Computed values

* Ti9C2N4 [P-3c1, no. 165], dilute limit of Ga doping: r²SCAN dissolution energy of gallium 1.69 eV, enthalpy of solution of Ga at saturation 2.82 eV, ΔV_rel(Ga) 14.2 Å^3
* BaAgBi [P6_3/mmc, no. 194]: r²SCAN ρ_calc 7.46 g/cm3, energy relative to competing phases -68 meV per atom, N(E_F) 0.01 per eV per atom
* Ca3CuFe12Ti16O48 [P1, no. 1]: r²SCAN+U ρ_calc 4.75 g/cm3, energy relative to competing phases 55 meV per atom
* Sc3TeS(10-1) surface [P2_1/m, no. 11]: r²SCAN work function φ 3.27 eV
* SbTe2F6 [P-1, no. 2]: G0W0 with spin-orbit coupling calculated electronic band gap 3.28 eV
* pyrochlore Lu2V2O7 [Fd-3m]: r²SCAN+U+rVV10 maximum atomic magnetic moment μ_max 0.83 Bohr magnetons, saturation magnetization 0.19 T, energy of the lowest non-ferromagnetic order relative to the ferromagnetic state 6 meV per magnetic atom; vs experimental value: ordered moment = 0.97 μB (powder, for V, 5 K, SQUID saturation moment per V), net moment = 0.176 μB/atom (at 5 K, by magnetisation measurements, on a polycrystal)
* Ag2ZnSnSe3S [Cm, no. 8]: HSE06+D3 calculated smallest valence-to-conduction band separation at the same k-point 0.87 eV, calculated band gap with SOC 0.84 eV, ρ_calc 5.68 g/cm3, energy relative to competing phases 48 meV per atom
* PrCo2Ge2 [I4/mmm], (001) surface: r²SCAN work function φ 2.19 eV
* Y2MgCu2 [P4/mbm, no. 127]: r²SCAN E_form -0.23 eV per atom
* Ti2GeO6 [P321], no spin: r²SCAN ρ_calc 4.90 g/cm3, cohesive energy per atom 6.16 eV per atom
* CsGeIO6 [P312]: HSE06 volume 16.8 Å³ per atom
* BaGa2GeS6 [P1]: G0W0@r²SCAN (with r²SCAN's spin-orbit coupling added) calculated E_g^dir (G0W0+SOC) 4.38 eV, calculated offset of the smallest direct gap above the band gap in G0W0 with SOC 0.00 eV
* LiCo3O6(10-1) surface [C2/m, no. 12]: r²SCAN DFT-r2SCAN adsorption energy of atomic oxygen 2.631 eV, DFT-r2SCAN OOH adsorption energy 3.93 eV, atomic oxygen adsorption energy minus OOH adsorption energy from the r²SCAN meta-GGA -1.30 eV
* V2RuGe [F-43m, no. 216]: r²SCAN volume 13.6 Å³ per atom
* LiHf4N5 [Immm, no. 71]: r²SCAN volume 11.3 Å³ per atom
* Ba3Sr3Sb2N2 [R-3m, no. 166]: r²SCAN E_form -1.06 eV per atom